Ti3Ni3GeSi2 (Imm2)
functional: r2SCAN
density: 5.751 g/cm3
average distance from each atom to its closest neighbor: 2.384 Å
lattice parameter a: 3.937 Å
cell length b: 11.81 Å
lattice parameter c: 5.569 Å
Ni-site bond length averaged over the 8 nearest neighbours: 2.411 Å

Ta₄NbV₃Fe₄ (P2/m, monoclinic)
functional: LDA
density of states within about 0.4 eV of the Fermi energy: 1.215 states/eV per atom

stishovite (SiO₂)
functional: HSE06
volume per atom: 8 A^3/atom
measured: volume 7.75 Å³/atom (diffraction)

Ba2SrGaO (P4/mmm)
functional: r2SCAN
bulk elastic modulus: 37 GPa

Ba₃NiNb₂O₉ (P3̄m1, trigonal), uniaxial strain ε = -2.25% along [112̄0]
functional: PBEsol
volume per atom: 13 A^3/atom

Mn₂Pt₃Ni₅ (P4/mmm, tetragonal)
functional: MACE-MPA-0 (machine-learned potential)
ΔH_f: -0.1 eV/atom

Ag₃NpO₄ (Fmmm, orthorhombic)
functional: SevenNet-l3i5 (machine-learned potential)
remark: without LO-TO splitting
top zone-centre optical mode: 522 cm⁻¹

Ir₈Si (I4/mmm, tetragonal)
functional: HSEsol
volume per atom: 14 A^3/atom

MgTiBr₆ (R3̄, rhombohedral)
functional: evGW0@r2SCAN
calculated bandgap energy: 3.1 eV

Ga4BAs4Sb (R3m)
functional: PBEsol
density of states within about 0.2 eV of the Fermi energy: 0.064 states/eV per atom

Rb₂Ga₂As₂O (C2/m, monoclinic)
functional: PBEsol
electron band mass: 0.25 m₀

PbS (Cmcm, orthorhombic)
functional: mBJ
median optical transition energy E_med: 3.921 eV

C₁₉Cr₂Fe₃O₁₉Sb₂ (P1̄, triclinic), -3% [010] uniaxial strain, lateral dimensions fixed
functional: r2SCAN+rVV10
average distance from each atom to its closest neighbor: 1.278 Å
min. C–1NN distance: 1.141 Å
longest C bond length in the first coordination shell: 1.149 Å

Ga₇P₂As₂Sb₃ (R3m, rhombohedral)
functional: r2SCAN
lattice parameter a: 4.110 Å
lattice parameter c: 70.59 Å
density: 5.139 g/cm3
average distance from each atom to its closest neighbor: 2.465 Å

SrCo₃B (Imma, orthorhombic)
functional: r2SCAN
magnetic moment: 0.8 μB/atom

LaYO₃ (P6̄m2, hexagonal), under biaxial strain of -1.6% in the (0001) plane
functional: PBEsol
electron band mass: 0.52 m₀